| formula | space group | system | functional | volume [Å3/atom] | experiment |
|---|---|---|---|---|---|
| Rh | - | uniaxially strained by +1.2% along [111] | TM | 13.8 | unstrained Rh (Fm-3m): volume = 13.75 Å³/atom (diffraction) |
| Cu10AlIn | P-62m | +2% biaxial strain in the (0001) plane | PET-OMat-S (machine-learned potential) | 13.2 | - |
| IrSn4 | Ccce | -1.2% biaxial strain in the (010) plane | CHGNet 0.3.0 (machine-learned potential) | 24.0 | unstrained IrSn4 (I41/acd): volume = 22.66 Å³/atom (diffraction) |
| RbFeCl3 | Pm-3m, cubic | uniaxially strained by +0.75% along [001] | PBEsol | 23.0 | - |
| Ti3PbO | Pm-3m, cubic | - | TM | 15.1 | - |
| Mg3BN3 | P4/mmm | - | SOGGA11 | 10.7 | Mg3BN3 (P63/mmc): volume = 12.46 Å³/atom (diffraction) |
| RuTi2O6 | P312, trigonal | - | PBEsol | 10.2 | - |
| NbMo8 | I4/mmm | +1% biaxial strain in the (001) plane | PBEsol | 15.7 | - |
| IrRh2Pt12 | I4/m | at 5 GPa | SevenNet-0 (machine-learned potential) | 15.2 | - |
| Ba2CoNbO6 | Fm-3m | - | HSE06 | 12.4 | - |
| Mg4LaIn3 | P4/mmm | - | HISS | 26.4 | - |
| Ti2CoRuSi2 | R3m, rhombohedral | - | PET-OMat-S (machine-learned potential) | 15.6 | - |